HSEsol predicts that CdBi2S4 (No. 12) has a calculated band gap of 1.98 eV. HISS gives zircon-type yttrium orthoarsenate (No. 141) (on the r2SCAN structure) a calculated band gap of 7.22 eV. RPBE predicts that marcasite-type RuSb2 (Pnnm) has a calculated band gap of 0.00 eV. When it is measured, the band gap is 0.3 eV (powder, 300 K, thermal activation of conductivity). HSEsol predicts that alpha-Sn (Fd-3m) has a calculated band gap of 0.00 eV. In the lab, it shows a band gap of 0.0 eV (α, 0 K). PBEsol-1/2 predicts that NiWO4 (P2/c) (on the r2SCAN+U structure) has a calculated band gap of 1.29 eV. Measurements on it find a band gap of 2.97 eV (wolframite). BLYP predicts that alpha-caesium chloride has a calculated band gap of 4.72 eV. As measured, it has a band gap of 8.3 eV. DD-r2SCANH with spin-orbit coupling gives vacancy-ordered double perovskite cesium tin(IV) bromide (No. 225) (on the r2SCAN+rVV10 structure) a calculated band gap of 3.48 eV. B3LYP predicts that LaVI5O16 (P21/c) has a calculated band gap of 3.97 eV. HSE06 with spin-orbit coupling predicts that B2 thallous bromide (on the r2SCAN+rVV10 structure) has a calculated band gap of 1.78 eV. When TlBr (Pm-3m) is measured, the band gap is 2.68 eV. HISS predicts that monoclinic digallium triselenide (on the r2SCAN structure) has a calculated band gap of 2.49 eV. When it is measured, the band gap is 1.98 eV (β, 300 K, indirect, optical absorption). vdW-DF3-opt2 predicts that TiBr2 (titanium(II) bromide) (No. 164) has a calculated band gap of 0.00 eV. HSE06 predicts that Sc2Cu2Sr3O5S2 (No. 139) (on the r2SCAN structure) has a calculated band gap of 3.09 eV. Experimentally, Sc2Cu2Sr3O5S2 (I4/mmm) has a band gap of 3.11 eV (powder, diffuse reflectance). B3LYP predicts that FeSi-type manganese silicide has a calculated band gap of 0.00 eV. In the lab, it shows a band gap of 0 eV (a metal, no gap). vdW-DF2 gives alpha-lithium ferrophosphate a calculated band gap of 0.65 eV. PBEsol with its own U and V predicts that Y3Sc2Al3O12 garnet (on the r2SCAN structure) has a calculated band gap of 4.84 eV. Experimentally, Y3Sc2Al3O12 (Ia-3d) has a band gap of 6.0 eV (garnet, 298 K). r2SCAN-L predicts that K2PdSe10 (Pbam) has a calculated band gap of 0.95 eV.